First-principles data

TlMnVS3 (space group Cmcm) | r2SCAN | mean atomic volume 21.1 Å³ per atom
La2CoGa (space group Cmcm) | r2SCAN | mean atomic volume 24.9 Å³ per atom
Li$_{3}$NdTb$_{2}$Se$_{6}$ (space group C2/m, #12) | r2SCAN | mean atomic volume 23.9 Å³ per atom
ZrNiGa2 (space group I4mm) | r2SCAN | mean atomic volume 15.3 Å³ per atom
Zr$_{2}$FeNiIr$_{2}$Al$_{2}$ (space group P$\bar{4}$m2, #115) | r2SCAN | mean atomic volume 15.1 Å³ per atom
Ba$_{2}$Sr$_{2}$Sb$_{3}$ (space group C2/m, #12) | r²SCAN+rVV10 | mean atomic volume 40.5 Å³ per atom
Y$_{8}$C$_{5}$ (space group C2/m, #12) | r2SCAN | mean atomic volume 20.9 Å³ per atom
SrLaY$_{2}$Co (space group P4/mmm, #123) | r2SCAN | mean atomic volume 33.4 Å³ per atom
LaMgGa2 (space group Pnma) | r2SCAN | mean atomic volume 23.4 Å³ per atom
KLi$_{6}$RhO$_{6}$ (space group R$\bar{3}$m, #166) | r2SCAN | mean atomic volume 9.7 Å³ per atom
CuNi$_{2}$Ge$_{4}$O$_{12}$ (space group P$\bar{1}$, #2) | r²SCAN+U | mean atomic volume 11.3 Å³ per atom
NiRh2S2 (space group Ibam) | r2SCAN | mean atomic volume 13.5 Å³ per atom
CrCo$_{2}$Ru (space group P4/mmm, #123) | r2SCAN | mean atomic volume 12.2 Å³ per atom
Mn$_{2}$NiSi (space group I$\bar{4}$m2, #119) | r2SCAN | mean atomic volume 12.1 Å³ per atom
CoOs(NH$_{3}$)$_{6}$(SCN)$_{6}$ (space group P$\bar{1}$, #2) | r²SCAN+rVV10 | mean atomic volume 11.3 Å³ per atom
Ti$_{3}$VRh$_{12}$ (space group P4/mmm, #123) | r2SCAN | mean atomic volume 13.8 Å³ per atom
C$_{5}$H$_{5}$ClN$_{2}$ (space group P2$_{1}$/c, #14) | r²SCAN+rVV10 | mean atomic volume 10.7 Å³ per atom [experiment: volume = 11.51 Å³/atom (296 K, diffraction)]
RbKHgCl4 (space group P21/m) | r²SCAN+rVV10 | mean atomic volume 30.9 Å³ per atom
Ti8WBi2 (space group C2/m) | r2SCAN | mean atomic volume 18.7 Å³ per atom
HfPdAl (space group P$\bar{6}$2m, #189) | r2SCAN | mean atomic volume 17.3 Å³ per atom
PdPt$_{4}$Sb (space group P$\bar{1}$, #2) | r2SCAN | mean atomic volume 16.2 Å³ per atom
Bi$_{2}$MoO$_{6}$ (space group P4$_{2}$/mnm, #136) | r2SCAN | mean atomic volume 14.5 Å³ per atom [experiment: Bi2MoO6 (Pca21): volume = 13.59 Å³/atom (diffraction)]
Rh$_{4}$IrPt$_{5}$ (space group P$\bar{1}$, #2) | r2SCAN | mean atomic volume 14.5 Å³ per atom
rhenium(III) iodide (space group P2$_{1}$/m, #11) | r²SCAN+rVV10 | mean atomic volume 36.6 Å³ per atom [experiment: volume = 35.92 Å³/atom (diffraction)]
LaAg$_{3}$Ga$_{2}$ (space group C2/m, #12) | r2SCAN | mean atomic volume 20.7 Å³ per atom
Sr$_{2}$RhIrN$_{2}$ (space group Pmmm, #47) | r2SCAN | mean atomic volume 18.5 Å³ per atom
C$_{6}$H$_{8}$Mn$_{3}$O$_{10}$P$_{2}$ (space group P2$_{1}$/c, #14) | r²SCAN+rVV10 | mean atomic volume 11.6 Å³ per atom [experiment: volume = 11.73 Å³/atom (293 K, diffraction)]
Cs$_{2}$RhVS$_{4}$ (space group Fddd, #70) | r²SCAN+rVV10 | mean atomic volume 29.1 Å³ per atom
SrCaZnSn (space group F$\bar{4}$3m, #216) | r2SCAN | mean atomic volume 29.1 Å³ per atom
CaRh$_{2}$Zn$_{9}$ (space group I4$_{1}$/amd, #141) | r2SCAN | mean atomic volume 15.6 Å³ per atom
NaPuO3 (space group Pnma) | r2SCAN | mean atomic volume 13.7 Å³ per atom
TaVMo$_{6}$ (space group Cmmm, #65) | r2SCAN | mean atomic volume 15.6 Å³ per atom